Q: What does GGA-PBE give for Ta2Au2P3Cl3 (Amm2)?
A: The volume is 19.6 Å³/atom.

Task: estimate the GGA-PBE result for Zr3HfSi3Ge (Pm).
Answer: volume 17.9 Å³/atom

Q: What does BLYP give for FePd (P-6m2)?
A: The volume is 14.7 Å³/atom.

Q: What does GGA-PBEsol give for WTaZrN3 (P3m1) (at 20 GPa)?
A: The volume is 10.1 Å³/atom.

Task: estimate the LDA result for Hf2S2SeTe (P3m1).
Answer: volume 22.8 Å³/atom

In the lab, unstrained MgCO3 (R-3c) shows a volume of 9.31 Å³/atom (297 K, diffraction).
Q: What does GGA-PBE give for calcite-type MgCO3 (+3.6% uniaxial strain along [11-20])?
A: The volume is 9.8 Å³/atom.

Task: estimate the MACE-MPA-0 (machine-learned potential) result for Sn5Ge7 (C2).
Answer: volume 25.7 Å³/atom

In experiments on CdS (F-43m), the volume is 24.81 Å³/atom (diffraction).
Task: estimate the GGA-PBE result for cubic CdS (F-43m).
Answer: volume 26.2 Å³/atom

Experiment gives unstrained NiSi (Pnma) a volume of 12.10 Å³/atom (diffraction).
Task: estimate the GFN1-xTB (tight binding) result for B31 NiSi (-0.5% biaxial strain in the (100) plane) (remark: doubtful: it relaxed to a cell whose proportions differ from the given one's by over 8%).
Answer: volume 13.8 Å³/atom

Task: estimate the PET-MAD-S 1.6 (machine-learned potential) result for Cr2MoO9 (Cmmm).
Answer: volume 13.4 Å³/atom

In the lab, unstrained HgCsF3 (Pm-3m) shows a volume of 19.09 Å³/atom (diffraction).
Task: estimate the GGA-PBEsol result for cubic perovskite HgCsF3 (+1.2% biaxial strain in the (001) plane).
Answer: volume 19.5 Å³/atom

In experiments on CsCl (Fm-3m), the volume is 43.24 Å³/atom (diffraction).
Q: What does LDA give for β-CsCl?
A: The volume is 38.4 Å³/atom.

As measured, Co3W (P63/mmc) has a volume of 11.69 Å³/atom (diffraction).
Task: estimate the LDA result for γ′-Co3W (remark: doubtful).
Answer: volume 10.9 Å³/atom

Task: estimate the PET-OMat-S+D3(BJ) (machine-learned potential) result for MnCa3O4 (C2/m) (-0.5% biaxial strain in the (010) plane).
Answer: volume 13.0 Å³/atom

Task: estimate the GGA-PBEsol result for D022 VAl3 (I4/mmm).
Answer: volume 14.4 Å³/atom

Q: What does Tersoff (force field) give for GeSi7 (Pm)?
A: The volume is 20.3 Å³/atom.

Q: What does PBEsol+D3 give for HgCdSTe (P3m1) (-0.5% uniaxial strain along [0001])?
A: The volume is 28.8 Å³/atom.

Task: estimate the Tersoff (force field) result for Ge7Si3 (R3m) (+4.5% uniaxial strain along [0001]).
Answer: volume 22.5 Å³/atom

Q: What does SevenNet-0 (machine-learned potential) give for CdGeNAs (P3m1) (at 3 GPa)?
A: The volume is 18.8 Å³/atom.

Task: estimate the PET-OMat-S (machine-learned potential) result for ScSn3Si4 (Pm-3m).
Answer: volume 22.1 Å³/atom

Experimentally, PtGe (Pnma) has a volume of 16.08 Å³/atom (diffraction).
Q: What does GGA-PBEsol give for PtGe (P6_3mc)?
A: The volume is 16.8 Å³/atom.

Q: What does revPBE give for InSn (C2/m)?
A: The volume is 29.2 Å³/atom.

Q: What does GFN1-xTB (tight binding) give for SnSi2 (P-3m1)?
A: The volume is 24.9 Å³/atom.

Q: What does PBE+U give for CoNa3B3O7 (P-1)?
A: The volume is 12.4 Å³/atom.